Calculated properties

Calculations on Cd2ZnBeS2Se2 [Pm, monoclinic] with PET-OMAD-S (machine-learned potential) yield a G_Hill of 24.99 GPa, an aggregate Young's modulus Y (VRH) of 66.30 GPa, a highest zone-center phonon frequency of the computed cell of 541.9 1/cm, a ΔH_mix relative to BeCdSSe (Pmc21) and ZnCdSSe (Pmc21) of 8.039 meV/atom, a Hill-averaged Poisson ratio of 0.327 and a polycrystalline longitudinal sound velocity of 4.428 km/s.

Calculations on Zn2AgBa [R-3m, rhombohedral] with HISS+SOC yield a calculated band-gap energy of 0.00 eV.

With r2SCAN, we obtain for ordered Ba0.5Ca0.5Se3 [Amm2, orthorhombic] a highest zone-center phonon frequency of the computed cell of 279.2 1/cm.

With OFR2, we obtain for RuLa [Pm-3m, cubic] (in the unit cell of YRu) a DOS near EF (about ±0.2 eV) of 0.708 states/eV per atom, an average Fermi velocity of 5.841 10⁵ m/s, an unscreened plasma energy averaged over polarisation directions of 6.106 eV and a bulk resistivity × MFP, directional mean of 8.469 10⁻¹⁶ Ω m².

Calculations on AlSCl [C2/m, monoclinic] with HSE06+D3(BJ) yield a calculated direct gap Eg,dir of 5.033 eV.

With r2SCAN, we obtain for Cd4SSe3 [Pmn21] (at 3 GPa) an average volume per atom of 26.6 Å³/atom.

Calculations on LiGaS2 [P-4m2] with TM (remark: doubtful) yield a harmonic average of the effective mass of holes over crystal directions of 0.675 m_0.

Calculations on ordered Sr0.5Ca0.5F2 [I4_1/amd, tetragonal] with r2SCAN yield a lowest zone-center optical phonon frequency (negative if imaginary) of 119.1 1/cm.

With r2SCAN, we obtain for chalcopyrite zinc silicon nitride ((110) biaxial strain, ε = +1%) a lattice constant a of 4.450 angstrom, a cell length c of 8.382 angstrom, a density of 4.862 g cm⁻³, an avg. NN distance rNN of 1.823 angstrom, a minimum first-shell distance around Si of 1.751 angstrom and a distance from Si to its farthest first-shell neighbor of 1.755 angstrom.

With r2SCAN+D3(BJ), we obtain for Hf2ZrPbSe8 [P3m1] an average volume per atom of 26.0 Å³/atom.

Calculations on ZnSr4O5 [I4/mmm, tetragonal] with MACE-MPA-0 (machine-learned potential) yield a C44 of 54.04 GPa, a Hill-averaged Poisson ratio of 0.231, a polycrystalline longitudinal sound velocity of 5.543 km/s, a polycrystalline transverse sound velocity of 3.280 km/s and a θD from elastic constants of 426.0 K.

With HSE06, we obtain for Cs2AsF5 [I4mm, tetragonal] a calculated band-gap energy of 6.05 eV.

With optB88-vdW, we obtain for BaMn2Bi2 [I4/mmm] (at 2 GPa) a highest spin moment of any atom of 3.640 μ_B. When BaMn2Bi2 (ThCr2Si2-type, I4/mmm) at ambient pressure is measured, the ordered moment is 3.83 μB (single crystal, for Mn, 4 K, single-crystal neutron diffraction).

With r2SCAN-L, we obtain for ScInNa2S4 [P-3m1, trigonal] a calculated direct gap Eg,dir of 2.355 eV.

With GFN1-xTB (tight binding), we obtain for Si2CGe [P6_3mc, hexagonal] ((0001) biaxial strain, ε = -1.5%) a calculated band-gap energy of 0.00 eV.

With r2SCAN, we obtain for BaNiSn3 [I4mm] (on the lattice of SrNiSn3) an electron-phonon resistivity at 300 K of 18.6 uOhm cm.

With PBEsol, we obtain for Ag3LaSi2 [Cmmm, orthorhombic] a heat of formation of -0.25 eV atom⁻¹.

With r2SCAN, we obtain for Mn2Al2SiGe [Imma] a mean interatomic distance between silicon and its 9 nearest neighbouring atoms of 2.582 angstrom.

With r2SCAN, we obtain for WC-type zirconium monosulfide a DOS near EF (about ±0.2 eV) of 0.084 states/eV per atom.

Calculations on monoclinic HfO2 [P21/c] (at 2 GPa) with PBEsol yield a θD from elastic constants of 472.6 K. Measurements on HfO2 (P21/c) at ambient pressure find a Debye temperature of 484 K (polycrystal, from elastic constants, from sonic-resonance elastic moduli).

Calculations on LuKO2 [R-3m, rhombohedral] with PBEsol yield a total (electronic + ionic) dielectric constant of 14.3.

Calculations on TiZr2S3Se3 [R3, rhombohedral] with r2SCAN yield an electron effective mass m* of 0.67 m_0.

With PET-MAD-S 1.6 (machine-learned potential), we obtain for SnZrCl6 [R-3] (+1.6% uniaxial strain along [0001]) a total energy per atom referenced to zero strain of 0.504 meV/atom and a uniaxial stress σ (positive in tension) of 0.357 GPa.

Calculations on Pd5Pt [P4/mmm] with r2SCAN yield a DOS near EF (about ±0.2 eV) of 2.049 states/eV per atom, a G_Hill of 43.41 GPa, an aggregate Young's modulus Y (VRH) of 121.4 GPa, a C11 of 272.2 GPa, a C12 of 141.9 GPa and a C13 of 183.2 GPa.